MS0 gives F2NbO [P4/mmm, #123] a ΔE_f of -2.83 eV per atom.

PBEsol gives BaMg2O7Si2 [C2/c, #15] a volume per atom of 13.1 A^3/atom. Experiment gives it a volume of 13.19 Å³/atom (diffraction).

PET-MAD-S 1.6 (machine-learned potential) gives VAgZn6 [P4/mmm] (remark: doubtful: it relaxed to a cell whose proportions differ from the given one's by over 8%) a Hill-averaged shear modulus G_H of 33.79 GPa, a modulus of elasticity (Hill average) of 91.17 GPa, a C11 of 132.7 GPa, a C12 of 77.44 GPa, a C13 of 90.69 GPa and a C33 of 123.5 GPa.

PBEsol predicts that LuPb [I4_1/amd, #141] has a D_calc of 12.33 g/cm³, a mean NN distance of 3.103 Å, an a of 4.389 Å, a lattice constant c of 10.69 Å and an average distance from the Lu site to its 12 nearest neighbors of 3.340 Å.

r2SCAN+D3(BJ) predicts that CH2ClI [Pna2_1, #33] (at 4 GPa) has an electron band mass of 1.12 m_e.

r2SCAN+rVV10 predicts that C14H12N2O4 [P-1, #2] (-1.6% biaxial strain in the (001) plane) has a volume per atom of 9.0 A^3/atom. In experiments on unstrained C14H12N2O4 (P-1), the volume is 9.71 Å³/atom (173 K, diffraction).

HISS gives Cr2O5Sr [P2_1/m, #11] (on the lattice of SrV2O5) (remark: doubtful) a calculated energy band gap of 2.96 eV.

Stillinger-Weber (force field) predicts that ordered Cd0.6Zn0.4Se0.6Te0.2S0.2 [Cm, #8] has a volume per atom of 26.1 A^3/atom.

HSE06 predicts that O9PbSn2Sr3 [P-3m1, #164] has a volume per atom of 13.9 A^3/atom.

HSE06 gives Au2GaRhSc4 [R-3m, #166] a calculated energy band gap of 0.00 eV.

MACE-MPA-0 (machine-learned potential) predicts that BGa3InP5 [R3m, #160] has a ΔE_f of -0.17 eV per atom.

PBEsol+DMFT predicts that NiPdZn10 [Imm2, #44] (+1.5% uniaxial strain along [010]) has a long-time d-shell moment in the paramagnet (maximum over sites) of 0.030 Bohr magnetons, a maximum instantaneous local moment of a d shell of 0.871 Bohr magnetons and a quasiparticle mass renormalization of 1.052.

r2SCAN gives ordered Hf0.75Zr0.25P [P3m1, #156] a density of states within about 0.2 eV of the Fermi energy of 0.265 states/eV per atom.

evGW@r2SCAN predicts that β-Li3PO4 [Pmn21] (-3% uniaxial strain along [100], other dimensions held) has a calculated energy band gap of 10.38 eV. Measurements on unstrained Li3PO4 (γ, Pnma) find a band gap of 8.0 eV (single crystal).

PBEsol+SOC gives Co4EuSb3 [P4/mmm, #123] a calculated energy band gap of 0.00 eV.

HSE06 predicts that chalcopyrite zinc tin diarsenide (+1.5% biaxial strain in the (001) plane, other dimensions held) has a calculated minimum direct band gap of 0.500 eV, an energy relative to the unstrained structure of 4.566 meV per atom and an average in-plane stress (σ_xx + σ_yy)/2 (tensile > 0) of 1.931 GPa. When unstrained ZnSnAs2 (chalcopyrite, I-42d) is measured, the band gap is 0.73 eV (at Γ).

HSE06 gives BaPb2Rb2Te4 [C2/m, #12] (on the lattice of Cs2BaPb2Te4) a calculated minimum direct band gap of 1.396 eV.

HSE06 gives CoNi5In2 [I4/mmm] (remark: doubtful: it relaxed to a cell whose proportions differ from the given one's by over 8%) a calculated energy band gap of 0.00 eV.

r2SCAN predicts that ordered ZnSn0.5Ge0.5As2 [Ama2, #40] has an a of 8.173 Å, a b of 8.150 Å, a lattice constant c of 11.55 Å, a D_calc of 5.367 g/cm³ and a mean NN distance of 2.453 Å.

SevenNet-0 (machine-learned potential) predicts that CuO (copper monoxide) [R3m, #160] (+1.6% biaxial strain in the (0001) plane) has a volume per atom of 11.7 A^3/atom. In the lab, unstrained CuO (C2/c) shows a volume of 10.11 Å³/atom (diffraction).

r2SCAN predicts that moganite (silicon(IV) oxide) [C2/c, #15] (+3% uniaxial strain along [100]) has a calculated minimum direct band gap of 6.633 eV. Experimentally, unstrained SiO2 (P42/mnm) has an optical gap of 8.75 eV (single crystal, 290 K, optical absorption threshold).

PBEsol predicts that Co3Mo [Pmmn, #59] has a ΔE_f of -0.08 eV per atom. Experiment gives Co3Mo (P63/mmc) a formation enthalpy of -21.2 kJ/mol (298 K, solid-electrolyte emf data).

r2SCAN predicts that Al2Cu4NbTi [P4/mmm, #123] (-1% biaxial strain in the (001) plane) (remark: doubtful) has a net spin moment of 0.16 μB/atom.

PET-MAD-S 1.6 (machine-learned potential) gives ordered Cs0.5K0.5HBr2 [I422, #97] a ΔE_f of -1.25 eV per atom.

r2SCAN predicts that MgZnHg2SeTe3 [Pm] has a volume per atom of 31.4 A^3/atom.

DD-RSH-CAM predicts that double perovskite La2LiO6Ta (+3.6% shear strain between [100] and [010]) has a calculated energy band gap of 6.89 eV.

LDA gives CoIr4Y [Cmmm, #65] (at 10 GPa) a calculated energy band gap of 0.00 eV.

rSCAN predicts that CaIn [Pm-3m, #221] has a volume per atom of 28.4 A^3/atom.

GAM predicts that Ga6O [R-3m] (remark: doubtful: it includes the strain energy of another functional's geometry) has a ΔE_f of -0.31 eV per atom.

PET-OMAD-S (machine-learned potential) gives α-molybdenum diboride (+0.5% uniaxial strain along [1-100]) an energy relative to the unstrained structure of 0.278 meV per atom and a stress along the uniaxial loading direction (positive for tension) of 2.177 GPa.

r2SCAN gives HfMgNi4 [F-43m, #216] a volume per atom of 13.0 A^3/atom.

r2SCAN predicts that Cu9GeHg2 [P4/mmm, #123] has a C44 of 67.93 GPa.